ZnSnPAs (I2_12_12_1) by r²SCAN → hole effective mass mh* harmonically averaged over directions 0.138 mₑ
ScRh2Pt (P4/mmm) by GGA-PBEsol → C13 170.5 GPa, C33 316.8 GPa, C44 148.0 GPa, Drude ħω_p (rms average over x, y and z) 6.022 eV, ωp (basal plane) 5.927 eV, c-axis unscreened plasma energy 6.207 eV
RbSr2Ca3 (P4/mmm) by PET-MAD-S 1.6 (machine-learned potential) (remark: without LO-TO splitting) → top zone-centre optical mode 135 1/cm
AgCoP (P4/nmm) by SOGGA → N(E) within ~0.2 eV of EF 0.801 states/eV per atom, spin polarisation near the Fermi level 15.05 %, highest spin magnetic moment among all atomic sites 0.373 Bohr magnetons
TiNiCuAl (F-43m) by GGA-PBEsol → N(E) within ~0.2 eV of EF 0.506 states/eV per atom, average band velocity magnitude at EF 3.136 10⁵ m/s, G_Hill 68.13 GPa, VRH Young's modulus 179.5 GPa, C11 209.1 GPa, C12 141.5 GPa
GaAsSiTe (P3m1) by HSE06+D3(BJ) → calculated band-gap energy 0.36 eV
InGaAlP3 (C222_1) by GFN1-xTB (tight binding) → lowest zone-centre optic mode frequency (negative when imaginary) 63.42 1/cm
Ba2CaAl2As4 (C2/m) by PET-OMAD-S (machine-learned potential) → G_Hill 25.09 GPa, VRH Young's modulus 62.85 GPa, polycrystalline Poisson's ratio ν (Hill average) 0.252, polycrystalline P-wave velocity 4.010 km s⁻¹, transverse acoustic velocity vT in polycrystalline form 2.308 km s⁻¹, elastic Debye temperature θD 257.0 K
K2WO4 (Fd-3m) by GGA-PBEsol → average volume per atom 17.5 Å³/atom; vs experiment: K2WO4 (C2/m): volume 18.36 Å³/atom (diffraction)
Ga3PO7 (R3m) by BEEF-vdW → formation energy per atom -2.01 eV/atom
SrCu2GeSi (I4mm), on the lattice of SrAg2GeSi by LDA → N(E) within ~0.2 eV of EF 0.371 states/eV per atom
Cu4ZnAl (C2/m) by HSE06 → calculated band-gap energy 0.00 eV
ordered PdIn0.5Ga0.5 (P4/mmm) by MACE-MPA-0 (machine-learned potential) → lowest zone-centre optic mode frequency (negative when imaginary) 62.12 1/cm
Sr6SbAs2Br3 (C2/m) by GGA-PBEsol → average volume per atom 33.1 Å³/atom
Cu7Si (Fm-3m), +1% [110] uniaxial strain by r²SCAN → average volume per atom 11.5 Å³/atom
ScLa (P-3m1) by r²SCAN → average volume per atom 30.8 Å³/atom
V3SnN (Pm-3m) by PBEsol+DMFT → largest persistent d-electron local moment in the paramagnet 0.440 Bohr magnetons, max. d-shell μ_inst 1.930 Bohr magnetons, quasiparticle mass enhancement 1.507
ZrNi2Si2 (I4/mmm) by LDA → N(E) within ~0.2 eV of EF 0.576 states/eV per atom
LiYAuGa (F-43m) by MS-B86bl → hole effective mass mh* harmonically averaged over directions 0.272 mₑ
VRh (Cmmm), +4.5% biaxial strain parallel to (100) by r²SCAN → longest V bond length in the first coordination shell 2.913 Å, out-of-plane strain ε⊥ for the (100) orientation -3.724 %
LaRhTe (F-43m) by GGA-PBEsol (remark: without LO-TO splitting) → top zone-centre optical mode 157 1/cm
Y6O (P-31m) by GGA-PBEsol → formation energy per atom -0.83 eV/atom
K2ZnSe2 (Ibam) by MACE-MPA-0+D3(BJ) (machine-learned potential) → average volume per atom 28.6 Å³/atom
SrPbSe2 (P4/mmm) by r²SCAN → formation energy per atom -1.54 eV/atom